[r²SCAN] Hf₂ZrSe₃Te₃, arsenic-on-tellurium substitution (site 1 of 3) in a sheet, doped with 11.1% arsenic: density of states within about 0.4 eV of the Fermi energy = 0.129 states/eV per atom
[WC] trigonal NiAl₂ [P3̄m1, trigonal], neutral aluminum vacancy, 27-atom simulation cell: density of states within about 0.4 eV of the Fermi energy = 0.459 states/eV per atom
[LDA] trigonal SnGe₂ [P3̄m1, trigonal]: density of states within about 0.4 eV of the Fermi energy = 0.059 states/eV per atom
[GGA-PBEsol] tetragonal Na₄MgAu [I422, tetragonal], manganese-on-magnesium substitution, 1 out of 4: density of states within about 0.4 eV of the Fermi energy = 0.438 states/eV per atom, spin polarisation in the vicinity of the Fermi level = -12.86 %, total magnetization of the cell = 4.285 μ_B, max. atomic spin moment ms = 4.040 μ_B
[r²SCAN] MoAlB MAB phase, neutral molybdenum vacancy, 30-atom simulation cell: density of states within about 0.4 eV of the Fermi energy = 0.274 states/eV per atom
[GGA-PBEsol] rhombohedral MgSnAs₂ [R3m, rhombohedral], germanium-on-arsenic substitution (next to 3 Mg and 1 Sn), 1 out of 14: density of states within about 0.4 eV of the Fermi energy = 0.231 states/eV per atom
[SCAN] hcp rhenium [P6₃/mmc, hexagonal]: density of states within about 0.4 eV of the Fermi energy = 0.772 states/eV per atom
[PBE+D3(BJ)] monoclinic WMo₃TeS₇ [Pm, monoclinic]: density of states within about 0.4 eV of the Fermi energy = 0.316 states/eV per atom, enthalpy of mixing ΔH_mix from the Pm end members WMo₃Te₈ and WMo₃S₈ = -15.10 meV per atom
[WC] Hf3Ti [Imm2]: density of states within about 0.4 eV of the Fermi energy = 1.019 states/eV per atom
[PW91] orthorhombic Hf₃WSi₈ [Amm2, orthorhombic]: density of states within about 0.4 eV of the Fermi energy = 0.402 states/eV per atom
[LDA] orthorhombic NbMoSe₄ [Pmma, orthorhombic], arsenic-on-selenium substitution (next to 1 Mo and 2 Nb), 1 out of 16 (remark: doubtful: the cells may differ in a second way, such as a distortion that only some of them made, so their differences needn't come from the stated change): density of states within about 0.4 eV of the Fermi energy = 0.528 states/eV per atom
[GGA-PBEsol] tetragonal ZrNbO₄ [P4̄m2, tetragonal], tantalum-on-zirconium substitution, 1 out of 4: density of states within about 0.4 eV of the Fermi energy = 0.647 states/eV per atom
[r²SCAN] trigonal TaNbN [P31m, trigonal]: density of states within about 0.4 eV of the Fermi energy = 0.365 states/eV per atom
[r2SCAN+rVV10] trigonal MoTaSTe₃ [P3m1, trigonal], bismuth-on-tellurium substitution (site 3 of 3), doped with 8.33% bismuth (remark: doubtful): density of states within about 0.4 eV of the Fermi energy = 0.520 states/eV per atom
[r²SCAN] cubic ZrHg₃ [Pm3̄m, cubic] (remark: doubtful): density of states within about 0.4 eV of the Fermi energy = 0.714 states/eV per atom
[rev-vdW-DF2] rhombohedral CdSnGe₂Te₂ [R3m, rhombohedral], neutral germanium vacancy (next to 1 Cd and 3 Ge), 24-atom simulation cell: density of states within about 0.4 eV of the Fermi energy = 0.401 states/eV per atom
[GGA-PBEsol] rock-salt chromium mononitride [Fm3̄m, cubic] (remark: not the ground state): density of states within about 0.4 eV of the Fermi energy = 0.992 states/eV per atom, spin polarisation in the vicinity of the Fermi level = 52.30 %, max. atomic spin moment ms = 1.731 μ_B; vs experiment: ordered moment 2.4 μB (for Cr, in the orthorhombic phase below the Néel point, by neutron diffraction)
[GGA-PBE] ZrSi2-type hafnium disilicide, neutral hafnium vacancy, 30-atom simulation cell: density of states within about 0.4 eV of the Fermi energy = 0.220 states/eV per atom
[GGA-PBE] orthorhombic lanthanum diantimonide [Cmce, orthorhombic], neutral lanthanum vacancy, 24-atom simulation cell (remark: doubtful): density of states within about 0.4 eV of the Fermi energy = 0.497 states/eV per atom
[optB88-vdW] NbSnS3Se [P3m1], neutral S vacancy (site 1 of 3), 24-atom cell: density of states within about 0.4 eV of the Fermi energy = 0.360 states/eV per atom
[GGA-PBE] tetragonal WMoCuAl₅ [P4/mmm, tetragonal]: density of states within about 0.4 eV of the Fermi energy = 0.162 states/eV per atom
[GGA-PBEsol] hexagonal TaMoS₄ [P6̄m2, hexagonal], neutral sulfur-on-molybdenum antisite defect, 24-atom simulation cell: density of states within about 0.4 eV of the Fermi energy = 0.455 states/eV per atom
[GGA-PBEsol] trigonal Ga₄N₂PAs [P3m1, trigonal], neutral gallium vacancy (next to 3 N), 32-atom simulation cell: density of states within about 0.4 eV of the Fermi energy = 0.226 states/eV per atom
[GGA-PBEsol] triclinic CoRhAgCu [P1, triclinic]: density of states within about 0.4 eV of the Fermi energy = 0.985 states/eV per atom, spin polarisation in the vicinity of the Fermi level = -40.78 %, max. atomic spin moment ms = 1.829 μ_B, enthalpy of mixing ΔH_mix from the Cm end members Co₂AgCu and Rh₂AgCu = -7.707 meV per atom